DFT results

A sheet of PbO was studied in PBE, where its electron effective mass equals 0.41 m_e. A sheet of InS (indium(II) sulfide) was studied in PET-OMAD-S (machine-learned potential), where its mean in-plane Young's modulus of the sheet equals 50.48 N/m. 8H-ZnS (space group P63mc) was studied in PBEsol, where its volume equals 19.2 Å³/atom. Experiment gives ZnS (P63mc) a volume of 19.71 Å³/atom (8-layer polytype, diffraction). orthorhombic WVO<sub>4</sub> (space group Pmn2<sub>1</sub>, #31) (+3% biaxial strain in (010), no Poisson relaxation) was studied in PBE, where its magnetic moment equals 0.33 μB/atom. Within LDA, CoBN2 (space group P-3m1) (at 8 GPa) is found to have a density of states within about 0.2 eV of the Fermi level of 0.328 states/eV per atom. Within rev-vdW-DF2, trigonal ordered WSe<sub>1.5</sub>Te<sub>0.5</sub> (space group P3m1, #156) (+1.2% strain applied along the [1-100] axis) is found to have an energy relative to the unstrained cell of 1.562 meV/atom and a uniaxial stress, positive in tension of 1.948 GPa. Within PBE+U, Rb4CoVO6 (space group Amm2) is found to have a lattice constant a of 5.506 Å, a lattice constant b of 10.49 Å and a lattice constant c of 7.366 Å. Within PBEsol, Fe3CoPt3Ni5 (space group Pmm2) (+2% biaxial strain in the (001) plane) is found to have a volume of 12.1 Å³/atom. Within PBE, trigonal ScTaInC (space group P3m1, #156) (P3m1 configuration, 17% heteroatomic pairs) (remark: doubtful: it includes the strain energy of another functional's geometry) is found to have an energy relative to the P-6m2 order of 38.01 meV/atom. Within HSE06@PBE, CdZnCl4 (space group C2/m) (-1.2% biaxial strain in the (100) plane) is found to have a calculated smallest direct gap of 5.215 eV. HgMgSe2 (space group P3m1) (P3m1 order with 25% unlike pairs) was studied in r2SCAN, where its volume equals 27.9 Å³/atom. Within LDA, TaMo2ReS8 (space group P2/m) (at 4.5 GPa) is found to have a volume of 15.7 Å³/atom. Within r²SCAN+rVV10, a sheet of In<sub>5</sub>GaSe<sub>6</sub> (remark: doubtful) is found to have an ionization potential of 6.15 eV. Within r2SCAN, monoclinic ordered HfSnS<sub>3.5</sub>Te<sub>0.5</sub> (space group Cm, #8) (at 4 gigapascals) is found to have a volume of 22.8 Å³/atom. Within PBEsol, triclinic CHfSiO<sub>6</sub> (space group P1, #1) ((100)-plane biaxial strain: +1%) (remark: doubtful) is found to have a hole mass (harmonic mean over directions) of 2.638 m_e. Within PBE, rhombohedral Ba<sub>2</sub>NCl (space group R-3m, #166) is found to have a volume of 28.5 Å³/atom. Within revPBE, cubic LiPdAl<sub>2</sub> (space group Fm-3m, #225) is found to have a volume of 14.6 Å³/atom. In experiments on it, the volume is 13.81 Å³/atom (diffraction). trigonal Ag<sub>2</sub>InSn (space group P3m1, #156) was studied in optB88-vdW (remark: doubtful), where its density of states within about 0.2 eV of the Fermi level equals 0.366 states/eV per atom. Within PBE, rhombohedral MgTi<sub>4</sub>O<sub>8</sub> (space group R-3m, #166) ((0001)-plane biaxial strain: +1.5%) is found to have a density of states within about 0.4 eV of the Fermi level of 0.331 states/eV per atom. rhombohedral ordered Sc<sub>0.5</sub>In<sub>0.5</sub>N (space group R-3m, #166) (+2.4% [1-100] uniaxial strain, lateral dimensions fixed) was studied in PBE (remark: without LO-TO splitting), where its highest zone-center phonon equals 545 cm-1. orthorhombic Sr<sub>2</sub>Cu<sub>3</sub>InO<sub>7</sub> (space group Pmmm, #47) was studied in PET-MAD-S 1.6 (machine-learned potential), where its volume equals 12.2 Å³/atom. Within optB88-vdW, tetragonal ScPb<sub>2</sub>SbO<sub>6</sub> (space group P4/mmm, #123) ((100)-plane biaxial strain: +1.2%) is found to have a calculated smallest direct gap of 2.264 eV. rhombohedral ordered InSb<sub>0.8</sub>As<sub>0.2</sub> (space group R3m, #160) was studied in PBE+D3(BJ) (remark: doubtful), where its density of states within about 0.2 eV of the Fermi level equals 0.035 states/eV per atom. Within PBE, orthorhombic NbW<sub>2</sub>TiO<sub>8</sub> (space group Cmmm, #65) is found to have a formation energy of -2.34 eV/atom. Within PBEsol, orthorhombic ordered Cd<sub>0.5</sub>Hg<sub>0.5</sub>Se<sub>0.25</sub>S<sub>0.25</sub>Te<sub>0.5</sub> (space group Pmm2, #25) is found to have a lattice constant a of 4.429 Å, a lattice constant b of 8.858 Å, a lattice constant c of 6.217 Å, a density of 6.755 g/cm³ and a mean distance to the nearest neighbour of 2.649 Å. Within PBE, TiTaSi4 (space group F222) (-4.5% biaxial strain in the (001) plane, other dimensions held) is found to have a calculated band gap of 0.00 eV. monoclinic SnPtTe<sub>4</sub> (space group P2/m, #10) was studied in PBE+D3(BJ), where its formation energy equals -0.27 eV/atom. alpha-MoCl3 (space group C2/m) (-3.6% biaxial strain in the (001) plane, other dimensions held) was studied in rVV10, where its magnetic moment equals 0.00 μB/atom. Within LDA, Zn3SSeTe (space group P3m1) (+1.5% biaxial strain in the (0001) plane) (remark: doubtful: the gap is so narrow that the bands may be inverted) is found to have an electron effective mass of 0.06 m_e. Within revPBE, monoclinic Sn<sub>2</sub>LaTaO<sub>6</sub> (space group C2/m, #12) (remark: doubtful: it includes the strain energy of another functional's geometry) is found to have a formation energy of -2.16 eV/atom. Within vdW-DF-C09, rhombohedral ordered CdS<sub>0.8</sub>Se<sub>0.2</sub> (space group R3m, #160) (at 2 gigapascals) is found to have an electron effective mass of 0.11 m_e. Within PBEsol, tetragonal ordered CuGa<sub>0.5</sub>In<sub>0.5</sub>Se<sub>2</sub> (space group I-4, #82) is found to have a formation energy of -0.43 eV/atom.